First-principles data

formula; space group; system; measured; functional; result
RhTi; P4/mmm; -; -; PW91; "N(E) within ~0.2 eV of E_F 1.264 states/eV per atom; average Fermi velocity 3.514 10⁵ m/s"
C (carbon); -; sheet, biaxial in-plane strain ε = -1%; -; MACE-MPA-0 (machine-learned potential); "E_strained − E_unstrained 5.453 meV atom⁻¹; average in-plane stress (tensile positive) -3.422 N/m"
W4S3Se5; P3m1; +2.25% uniaxial strain along [0001], other dimensions held; -; MACE-MPA-0+D3(BJ) (machine-learned potential); "E_strained − E_unstrained 2.226 meV atom⁻¹; uniaxial tensile stress (negative in compression) 1.491 GPa"
As2GaN3; Pm; -; -; DFT-r2SCAN; N(E) within ~0.4 eV of E_F 0.103 states/eV per atom
Nb; Im-3m; +1% biaxial strain in the (001) plane; unstrained Nb (Im-3m): volume 18.56 Å³/atom (diffraction); DFT-r2SCAN; volume 18.2 A^3/atom
ordered InP0.5As0.5; P-4m2; (001) biaxial strain, ε = +0.75%; -; GW (G0W0@PBE); theoretical direct band gap 0.552 eV
SiO2 (silicon dioxide); I41/amd; -; -; PET-MAD-S 1.6 (machine-learned potential); ΔE (vs. P3221 phase) 218.0 meV atom⁻¹
ordered In0.2Ga0.6Al0.2As; Imm2; Imm2-type order, 20% pairs of dissimilar atoms; -; HSEsol; theoretical bandgap 1.25 eV